rhombohedral indium gallium phosphide In2Ga5P7 (R3m)
functional: DFT-PBEsol
K0: 78 GPa

monoclinic calcium peroxide (C2/c), +3% uniaxial strain along [010]
functional: DFT-HSE06
calculated VBM–CBM gap: 5.31 eV

HfSiC2 (P63mc)
functional: DFT (LDA)
effective mass of electrons: 0.30 mₑ

In3GaSb2As2 (Cm)
functional: SevenNet-l3i5 (machine-learned potential)
isotropic shear modulus μ (Hill approximation): 17.10 GPa
Young's modulus (Voigt–Reuss–Hill average): 45.23 GPa
max. Γ phonon freq. (computed cell): 210.4 cm-1
Poisson's ratio (Voigt–Reuss–Hill average): 0.323
HV (empirical estimate): 2.582 GPa
polycrystalline longitudinal sound velocity: 3.495 km/s

monoclinic tin lead silicide Sn2PbSi5 (Cm)
functional: DFT-PBEsol
mean atomic volume: 25.5 Å^3/atom

TaCo2B2 (I4/mmm)
functional: DFT-PBEsol
frequency of the lowest Γ-point optical mode (negative values denote imaginary frequencies): 159.7 cm-1

tetragonal barium hafnium zirconium nitride Ba2HfZrN4 (I-4)
functional: DFT-PBEsol
static k value: 16.7

MgLa3Y2 (P4/mmm)
functional: vdW-DF2
mean atomic volume: 35.9 Å^3/atom

hexagonal cadmium palladium copper phosphide Cd2PdCuP2 (P-6m2)
functional: MACE-MPA-0 (machine-learned potential)
enthalpy of formation: 0.00 eV atom⁻¹

Ti4Co7Ni (P2/m)
functional: DFT-HSE06
enthalpy of formation: 0.22 eV atom⁻¹

trigonal rubidium silicide (P3m1)
functional: rev-vdW-DF2
mean atomic volume: 36.4 Å^3/atom
observed: RbSi (P-43n): volume = 34.66 Å³/atom (293 K, diffraction)

monoclinic beryllium zinc selenide BeZn3Se4 (Pm)
functional: DFT-r2SCAN
mean atomic volume: 21.3 Å^3/atom

monoclinic hafnium tin oxide HfSn3O8 (Pm)
functional: DFT-PBEsol
mean atomic volume: 13.8 Å^3/atom

tetragonal VCrNi8 intermetallic (P4/m), -2.4% biaxial strain in the (001) plane
functional: DFT-PBEsol
density of states within about 0.2 eV of the Fermi energy: 1.336 states/eV per atom
energy relative to the unstrained structure: 12.33 meV atom⁻¹
direction-averaged in-plane stress σip (positive for tension): -8.038 GPa

CaNb2O6 (C2/m), +1% biaxial strain in the (001) plane, other dimensions held
functional: DFT-PBEsol
energy relative to the unstrained structure: 2.366 meV atom⁻¹
direction-averaged in-plane stress σip (positive for tension): 2.734 GPa

monoclinic AgHgPO4 (Pc)
functional: DFT-PBEsol
K0: 43 GPa